DFT results

Sc2HfO4I2 (P-3m1) by r2SCAN+D4 -> formation energy ΔEcp relative to the most competing phases 101 meV atom⁻¹
GaSb grown in a hydrogen ambient (10^−0.5 bar, 700 °C, anion share 0.95) with Be at a doping level of 10^19.75 cm⁻³ and given a post-growth anneal at 550 °C by our DFT code (r2SCAN) (remark: in holes, at the solubility limit) -> log10 of the doping limit per cubic centimeter 20.67
YTaC2 (Pnma) by r2SCAN meta-GGA -> density 8.79 g/cc, formation energy ΔEcp relative to the most competing phases 33 meV atom⁻¹, E_coh 7.43 eV/atom, DOS at the Fermi level 0.24 per eV per atom
UPb3 (Pm-3m) by r2SCAN meta-GGA -> magnetic moment per atom 0.00 μB/atom
vacancy-ordered double perovskite Rb2PtBr6 by HSE06 hybrid DFT -> theoretical energy band gap 2.08 eV
silicon containing 4×10¹³ aluminum atoms/cm³ and strained by +0.33% by VASP (PBEsol) -> BE 41.0 meV, rms radius r_rms 2.64 nm, freeze-out temperature Tf 54.2 K
sodium gallium hydride (NaGaH2) (P3121) by r2SCAN meta-GGA -> ΔHf -0.19 eV/atom
MgO: MgO with 2 B, 1 C and 1 O added, and 2 Mg removed, in charge state +1, structure 8bc9db by our DFT code (PBEsol) -> ΔE vs. initial structure -0.89 eV
rubidium barium telluride (Rb2BaTe2) (P-3m1) by r2SCAN+rVV10 -> average volume per atom 45.9 Å³ per atom
praseodymium nickel hydride (PrNiH3) (Cmcm), (010) surface plane by r2SCAN meta-GGA -> work function Φ 2.67 eV
GaAsO4 (P-421m), gap: HSE06, wavelength: 589, thickness: 500 by an independent-particle absorption spectrum (r2SCAN+rVV10, shifted to HSE06's gap) -> theoretical blueshift of the optical absorption onset from the electronic band gap 0.80 eV, spread in the absorption edge across light polarizations 0.77 eV, α at λ = 589 nm 0.00 per μm, theoretical maximum solar cell efficiency for a film 500 nm thick 1.0 %, optical constant n at 589 nm 2.02, birefringence value (Δn) at λ = 589 nm 0.055
intermetallic Zr3Hg (Pm-3m) by DFT (PBEsol) -> average volume per atom 21.0 Å³ per atom [measured: Zr3Hg (Pm-3n): volume 21.48 Å³/atom (diffraction)]
Zr2WB6 (P6/mmm) by r2SCAN meta-GGA (remark: the magnetic order is undecided) -> magnetic moment per atom 0.05 μB/atom
V Σ5(310) with two C by DFT (PBE) -> grain-boundary energy γGB -0.601 J/m2, ΔE_seg -1.56 eV per solute, embrittling potency ΔE_emb -1.11 eV per solute, segregation energy of the least strongly bound solute atom -1.60 eV
lead zinc chloride (PbZn4Cl12) (P312) by rev-vdW-DF2 -> magnetic moment per atom 0.00 μB/atom
sodium dysprosium chloride (Na3Dy5Cl18) (Pm) by r2SCAN meta-GGA -> ΔHf -2.46 eV/atom
intermetallic Ca2OsIr (Fm-3m), (110) surface plane by r2SCAN+rVV10 -> work function Φ 2.46 eV
iridium tin boride (Ir4SnB4) (P42/n) by r2SCAN meta-GGA -> magnetic moment per atom 0.00 μB/atom
intermetallic AcPt2Pb (Pmma) by r2SCAN+rVV10, from the elastic constants -> longitudinal sound velocity vl (polycrystalline average) 3.01 km/s, polycrystalline shear wave velocity vs 1.49 km/s, Debye characteristic temperature from elastic data 169 K
K2AgSbCl6 (P21/c) by r2SCAN+rVV10 -> density 3.19 g/cc, formation energy ΔEcp relative to the most competing phases 11 meV atom⁻¹, E_coh 3.08 eV/atom
zirconium titanium antimonide (ZrTiSb2) (P21), (100) surface plane by RPBE -> E_ads(H) from RPBE -0.32 eV
intermetallic LaNi4In (F-43m), (100) surface plane, different surface termination, without spin polarization by r2SCAN meta-GGA -> specific surface energy 1.54 J/m2
barium vanadium oxide (BaV2O6) (P-31m) by r2SCAN+rVV10 -> magnetic moment per atom 0.00 μB/atom
La/AlP stack on (110) silicon (AlP thickness: 3 atomic layers) by DFT (PBEsol) -> decimal logarithm of the density of states at the middle of the band gap 13.76 per eV and cm², work of separation 2.19 J/m2